Calculated properties

Compound  Space group  Case  Theory  Remark  Result  expt.
tetragonal SrPt2ZnIn  I-4m2, tetragonal  -  PET-OMAD-S (machine-learned potential)  -  volume 21 Å3/atom  -
D022 TaAl3  -  -0.5% (100) biaxial strain  EAM (force field)  without LO-TO splitting  maximum zone-center phonon frequency (no LO-TO splitting) 274 cm^-1  -
tetragonal Pt5GaP  P4/mmm, tetragonal  constrained to the Pt5SnP lattice  SCAN  -  calculated energy gap 0.0 eV  -
monoclinic InGeI2Br  Cm, monoclinic  -  PBEsol  -  volume 34 Å3/atom  -
InSn  Pm-3m  -  r²SCAN  -  N(E) within ~0.2 eV of E_F 0.523 states/eV per atom; average band velocity magnitude at E_F 13.35 10⁵ m/s; polarization-averaged intraband plasma energy 10.54 eV; directionally averaged resistivity–mean free path product 6.799 10⁻¹⁶ Ω m²  -
beta-ZrMo2O8  -  under uniaxial strain of -2% in the [100] direction  PBEsol  -  static relative permittivity 13  -
orthorhombic Hg3ZnSeTe3  Pmm2, orthorhombic  -  PBEsol  -  E_form -0.2 eV per atom  -
tetragonal Fr2ZnF5  P4/mmm, tetragonal  under uniaxial strain of +2% in the [110] direction  PBEsol  -  volume 22 Å3/atom  -
PbLaS2F  P4/nmm  -  HSE06  -  E_form -1.9 eV per atom  -
WGe2  I4/mmm  -0.5% uniaxial strain along [110]  PET-MAD-S 1.6 (machine-learned potential)  -  lowest Γ-point phonon frequency excluding acoustic modes (imaginary reported as negative) 167.6 cm^-1  -
trigonal HfZr4Se10  P-3m1, trigonal  under uniaxial strain of +1% in the [11-20] direction  r2SCAN+rVV10  -  lattice parameter along the a axis 3.786 Å; lattice parameter c 30.87 Å; ρ_calc 5.743 g/cc; average nearest-neighbor distance 2.685 Å; shortest Se nearest-neighbour distance 2.672 Å; longest Se bond length in the first coordination shell 2.696 Å  -
MgCd3Te4  P3m1  -  WC  -  volume 34 Å3/atom  -
Pd5AgS  P4/mmm  -  PET-OMat-S (machine-learned potential)  -  lowest Γ-point phonon frequency excluding acoustic modes (imaginary reported as negative) 69.41 cm^-1  -
MgSn5  P-62m  +2.25% uniaxial strain along [0001]  PBEsol  -  lattice parameter along the a axis 5.660 Å; lattice parameter c 5.540 Å; ρ_calc 6.675 g/cc; average nearest-neighbor distance 3.242 Å; longest Sn bond length in the first coordination shell 3.360 Å; average transverse strain -0.531 %  -
cubic ReSTe  F-43m, cubic  -  TM  -  E_form -0.4 eV per atom  -
tetragonal HfTaZn2  P4/mmm, tetragonal  -  PET-OMat-S (machine-learned potential)  -  modulus of rigidity (Hill average) 50.97 GPa; modulus of elasticity (Hill average) 134.6 GPa; c11 179.7 GPa; c12 105.4 GPa; c13 98.99 GPa; c33 159.5 GPa  -
monoclinic Cu2CdSnSSe3  Cm, monoclinic  -  PBEsol  -  modulus of rigidity (Hill average) 22.38 GPa; modulus of elasticity (Hill average) 60.27 GPa; max. Γ phonon freq. (computed cell) 304.9 cm^-1; Poisson's ratio (Voigt–Reuss–Hill average) 0.346; speed of sound (longitudinal, polycrystalline) 4.114 km/s; polycrystalline shear wave velocity 1.994 km/s  -
Ti6PdPt  Pm-3  -  PBEsol  -  N(E) within ~0.4 eV of E_F 1.264 states/eV per atom; modulus of rigidity (Hill average) 55.00 GPa; modulus of elasticity (Hill average) 148.1 GPa; max. Γ phonon freq. (computed cell) 300.3 cm^-1; mixing enthalpy with respect to Pm-3n Ti3Pt and Pm-3n Ti3Pd 1.956 meV atom⁻¹; Poisson's ratio (Voigt–Reuss–Hill average) 0.346  -
orthorhombic In2BN2P  Imm2, orthorhombic  -  MVS  -  harmonic average of the effective mass of holes over crystal directions 0.211 m₀  -
body-centered cubic Ta  -  under uniaxial strain of +1.2% in the [111] direction  PBEsol  -  volume 18 Å3/atom  unstrained Ta (Im-3m): volume = 18.01 Å³/atom (diffraction)
NaLi3B2F10  C2/m  +0.5% biaxial strain in the (001) plane  HISS  -  volume 11 Å3/atom  -
tetragonal Zn2GeS4  I-42m, tetragonal  -  r²SCAN  -  E_form -0.7 eV per atom  -
AuAg2Zn  I4/mmm  -  optB88-vdW  -  E_form -0.1 eV per atom  -
orthorhombic Zr3Sb  Pmmn, orthorhombic  -  r2SCAN+D3(BJ)  -  volume 22 Å3/atom  -
orthorhombic Cs3PO2S2  Imm2, orthorhombic  -  PET-OMat-S (machine-learned potential)  without LO-TO splitting  maximum zone-center phonon frequency (no LO-TO splitting) 1011 cm^-1  -
monoclinic Sn2Ge2STe2Se  Pm, monoclinic  -  rVV10  -  volume 29 Å3/atom  -
tetragonal IrIn6  P4/mmm, tetragonal  -  r²SCAN  -  volume 24 Å3/atom  -
trigonal ZnLaNi2As2  P-3m1, trigonal  -  SevenNet-0 (machine-learned potential)  -  modulus of rigidity (Hill average) 19.78 GPa; modulus of elasticity (Hill average) 55.88 GPa; c11 159.5 GPa; c12 94.81 GPa; c13 87.28 GPa; c33 118.0 GPa  -
tetragonal Rb2Li2SeTe  P4mm, tetragonal  -  r²SCAN  -  E_form -1.3 eV per atom  -
Ga2AlAs3  P-3m1  on the lattice of In2AlAs3  HSE06  -  calculated energy gap 0.0 eV  -
tetragonal Mg4PdTl  I422, tetragonal  -  revTPSS  -  N(E) within ~0.2 eV of E_F 0.359 states/eV per atom  -
monoclinic PbZrO3  P2_1/m, monoclinic  -  PBEsol  without LO-TO splitting  maximum zone-center phonon frequency (no LO-TO splitting) 640 cm^-1  -